DFT results

Q: What does r2SCAN give for tetragonal MgAu6Sn (#123)?
A: The ε″ (interband, 0.5 eV) is 114, the ε″ (interband, 0.75 eV) is 67, the ε″ (interband, 1 eV) is 33, the ε″ (interband, 1.25 eV) is 19, the ε″ (interband, 1.5 eV) is 18 and the ε″ (interband, 2 eV) is 13.

Task: estimate the r2SCAN result for trigonal SrYNpO6 (#163).
Answer: hole effective mass in the ab plane 8.3 m_0 and effective mass of holes in the c direction 2.9 m_0

Task: estimate the r2SCAN result for cubic Cs2AgScF6 (#225).
Answer: n-type DOS effective mass 0.62 m_0, effective density of states for electrons at T = 300 K 1.2e+19 per cm³, energy offset of the second conduction band from the first 1.07 eV, effective hole mass 4.6 m_0, hole density-of-states effective mass 22 m_0 and valence-band effective DOS at 300 K 2.6e+21 per cm³

Task: estimate the r2SCAN result for rhombohedral Li2CdGeCl6 (#146).
Answer: Li–Cl nearest-neighbor distance 2.48 Å, Cd–Cl nearest-neighbor distance 2.60 Å and Ge–Cl nearest-neighbor distance 2.66 Å

Q: What does r2SCAN give for NaLiHg2F6 (R-3)?
A: The computed lowest direct bandgap including spin-orbit interaction is 2.41 eV.

Q: What does r2SCAN give for orthorhombic La5CoSn2 (#55)?
A: The net spin moment is 0.00 μ_B/atom.

Q: What does HSE06 give for monoclinic Cu2SiS3 (#9)?
A: The computed Eg is 2.46 eV.
When it is measured, the band gap is 2.56 eV (powder).

Q: What does r2SCAN+rVV10 shifted to the HSE06 gap give for Na2(NH3)3BC3N3 (Cmc21)?
A: The refractive index at 589 nm for light polarized along a is 1.84, the nb(589 nm) is 1.74 and the nc(589 nm) is 1.66.

Q: What does r2SCAN give for orthorhombic MgCdO2 (#59)?
A: The cell volume per atom is 11.3 Å³/atom.

Task: estimate the r2SCAN+rVV10 result for trigonal SrLaTe2 (#164).
Answer: optical dielectric constant (real part, 633 nm) 3.1 and optical dielectric constant (imaginary part, 633 nm) 2.5

Q: What does r2SCAN give for orthorhombic La2IrB10 (#55)?
A: The plasma energy is 3.20 eV, the root-mean-square Fermi velocity is 5.20 ×10⁵ m/s, the ρ0λ product is 25.7 ×10⁻¹⁶ Ω m², the minimum plasma frequency is 2.80 eV, the largest principal value of ωp is 3.87 eV and the product of bulk resistivity and mean free path (ρ0λ) along the optimal axis is 18.5 ×10⁻¹⁶ Ω m².

Task: estimate the r2SCAN result for fluorite-type neptunium dihydride.
Answer: optical dielectric constant (real part, 633 nm) 5.7 and optical dielectric constant (imaginary part, 633 nm) 11

Q: What does r2SCAN give for monoclinic Ca2Rh2Si (#15)?
A: The Vzz at the Si nucleus is -3.80 ×10²¹ V/m² and the EFG asymmetry parameter η at the Si site is 0.82.

Q: What does r2SCAN+rVV10 shifted to the HSE06 gap give for C12H24Cl2CuN4O18Sr2 (P-1)?
A: The direct optical absorption onset E_onset at 1 μm⁻¹ is 4.27 eV, the computed absorption onset energy minus bandgap is 0.61 eV, the direct optical absorption onset E_onset at 10 μm⁻¹ is 4.70 eV, the α_direct at λ = 589 nm is 0.00 per μm and the η_max of an ideal 0.5 μm thick solar cell (direct transitions only) is 0.0 %.

Task: estimate the r2SCAN result for Ca4Rh7Bi6 (Im-3m).
Answer: reflectance at 450 nm 49 %, reflectance at 550 nm 52 %, reflectance at 633 nm 59 % and reflectance at 650 nm 59 %

Task: estimate the r2SCAN result for tetragonal TaPd4Au4 (#139).
Answer: unscreened free-carrier plasma energy ħω_p 4.09 eV, smallest principal Drude plasma energy ħω_p 3.96 eV, localized surface plasmon resonance quality factor −ε1/ε2 at 633 nm 0.11, solar absorptance αs (opaque) 37 %, luminous transmittance of a 10 nm thick film 17 % and bandwidth of hyperbolic dispersion 0.00 eV

Q: What does r2SCAN+U give for geigerite Mn5(HAsO4)2(AsO4)2·10H2O?
A: The valence-band effective DOS at 300 K is 1.7e+20 per cm³, the energy separation to the next valence band of the same spin is 0.20 eV and the energy separation between the spin-up and spin-down valence-band maxima is 0.04 eV.

Q: What does r2SCAN+U give for monoclinic K2LiPuBr6 (#14)?
A: The Li quadrupolar coupling magnitude is 0.014 MHz and the position of the highest-frequency peak in the lithium NQR spectrum is 0.007 MHz.

Task: estimate the r2SCAN result for hexagonal Zr3Cu2AuAl3 (#189).
Answer: Cu–Al nearest-neighbor distance 2.51 Å, Au–Al nearest-neighbor distance 2.65 Å and Zr–Au nearest-neighbor distance 2.83 Å

Q: What does r2SCAN give for orthorhombic Y6Co2Au (#71)?
A: The Y 4d orbital occupancy per atom is 2.1, the yttrium 4d band centre (filled states only, Fermi level at zero) is -1.46 eV, the Co 3d orbital occupancy per atom is 7.9, the cobalt 3d band centre (filled states only, Fermi level at zero) is -1.92 eV, the Au 5d orbital occupancy per atom is 9.6 and the gold 5d band centre (filled states only, Fermi level at zero) is -4.77 eV.

Q: What does r2SCAN give for monoclinic Ba2Ca3Sn4 (#14)?
A: The product of resistivity and electron mean free path along the least favourable axis is 70.1 ×10⁻¹⁶ Ω m².

Q: What does r2SCAN+rVV10 give for triclinic C8H13NO3 (#2)?
A: The computed Eg is 4.34 eV.

Task: estimate the r2SCAN result for monoclinic Pb2TmSbO6 (#12) (remark: 4f levels left out).
Answer: E_above_hull 24 meV atom⁻¹, density 9.48 g cm⁻³ and ΔHf (incl. SOC) -2.040 eV per atom

Task: estimate the r2SCAN result for orthorhombic Sr2MgAu (#38).
Answer: reflectance at 450 nm 64 %, reflectance at 550 nm 64 %, reflectance at 633 nm 71 % and reflectance at 650 nm 72 %

Q: What does r2SCAN+rVV10 give for orthorhombic KLi(NH2)2 (#62)?
A: The K 3p orbital occupancy per atom is 6.0, the normalized first moment of the occupied K 3p projected density of states about the VBM is -13.16 eV, the N 2p orbital occupancy per atom is 4.5, the normalized first moment of the occupied N 2p projected density of states about the VBM is -2.62 eV, the H 1s orbital occupancy per atom is 0.4 and the normalized first moment of the occupied H 1s projected density of states about the VBM is -5.72 eV.

Q: What does r2SCAN give for hexagonal RaGa2O4 (#182)?
A: The valence-band separation Ev1 − Ev2 is 0.00 eV.

Q: What does r2SCAN give for trigonal AgCrIO6 (#163)?
A: The modulus of the Ag atomic spin moment with SO coupling is 0.25 μB, the modulus of the Cr atomic spin moment with SO coupling is 1.99 μB and the total spin magnetic moment with spin-orbit coupling is 2.01 μB per formula unit.

Task: estimate the r2SCAN+rVV10 result for CuMgInTe3 (Cm).
Answer: Mg quadrupolar coupling magnitude 1.86 MHz, position of the highest-frequency peak in the magnesium NQR spectrum 0.513 MHz, Vzz at the In nucleus -4.95 ×10²¹ V/m², EFG asymmetry parameter η at the In site 0.71, In quadrupolar coupling magnitude 92.4 MHz and position of the highest-frequency peak in the indium NQR spectrum 14.7 MHz

Task: estimate the r2SCAN result for La3Au2Sn2 (C2/m).
Answer: heat of formation -0.92 eV per atom

Q: What does r2SCAN give for CrNiRhIr (Pmm2)?
A: The d ln M/d ln V is 2.54 and the bulk modulus B is 227 GPa.

Q: What does r2SCAN give for monoclinic Ba2Zn2AsPO (#8)?
A: The r2SCAN band gap without spin-orbit coupling is 1.15 eV.

Q: What does r2SCAN give for orthorhombic LaGa4 (#74)?
A: The shear modulus is 36.6 GPa, the elastic modulus is 93.2 GPa, the Poisson's ratio is 0.27, the density is 6.73 g cm⁻³, the bulk modulus B is 68.4 GPa and the universal anisotropic index is 0.33.